According to DFT-PBEsol, chalcopyrite copper indium telluride has a stiffness matrix element C44 of 28.21 GPa, a Poisson's ratio (Voigt–Reuss–Hill average) of 0.320, a longitudinal sound velocity vl (polycrystalline) of 3.581 km s⁻¹, a S-wave velocity of the polycrystalline material of 1.844 km s⁻¹ and a Debye characteristic temperature from elastic data of 198.8 K. When it is measured, the Poisson's ratio is 0.313, the longitudinal speed of sound is 3.516 km/s (polycrystal, 295 K, ultrasonic pulse-echo), the transverse speed of sound is 1.853 km/s (polycrystal, 295 K, ultrasonic pulse-echo) and the Debye temperature is 197.5 K (polycrystal, from elastic constants, pulse-echo overlap sound velocities).
At the DFT-r2SCAN level, YSc4GaN6 in Cmmm (-0.8% equibiaxial strain in (010)) shows a strain energy of 1.908 meV per atom and an average in-plane stress (tensile positive) of -3.328 GPa.
At the DFT-PBE level, VNbO4 in P-421m (lattice fixed to that of TaNbO4) shows a calculated energy band gap of 0.00 eV.
At the DFT-PBEsol level, BiCuSeO in P4/nmm shows a lowest Γ-point phonon frequency excluding acoustic modes (imaginary reported as negative) of 52.86 1/cm.
According to DFT-PBE, a two-dimensional (2D) nanosheet of MoWTe4 (biaxial in-plane strain ε = -1.5%) has a calculated energy band gap of 1.15 eV.
At the DFT-PBEsol level, La3Ag in P63/mmc shows a length of lattice vector a of 7.157 angstrom, a cell length c of 5.199 angstrom, a calculated density of 7.554 g/cm3, an avg. NN distance rNN of 3.239 angstrom, a shortest center-to-vertex distance in the Ag coordination polyhedron of 3.239 angstrom and a largest Ag–ligand distance in the first coordination shell of 3.581 angstrom.
According to GFN1-xTB (tight binding), 2H-tungsten diselenide in P63/mmc (-1.5% equibiaxial strain in (0001)) has a strain energy of 5.504 meV per atom and an average in-plane stress (tensile positive) of -3.197 GPa.
At the DFT-PBEsol level, In3Al2As5 in R3m (+2% equibiaxial strain in (0001)) shows a strain energy of 7.936 meV per atom and an average in-plane stress (tensile positive) of 2.388 GPa.
According to DFT-r2SCAN, ferruccite (sodium tetrafluoroborate) in Cmcm (remark: doubtful) has a mh* (harmonic average over directions) of 6.132 m0.
At the DFT-PBEsol level, TaNbCN in P4/mmm (+1.2% equibiaxial strain in (100)) shows a V/N of 10.9 Å³/atom.
According to DFT-PBEsol, Al3C2Si in P63/mmc has a ΔHf of 0.13 eV/atom.
According to DFT (LDA), tetragonal lithium indium oxide (ε_[001] = -2%, uniaxial) has a strain energy of 1.098 meV per atom and a stress along the uniaxial loading direction (positive for tension) of -1.453 GPa.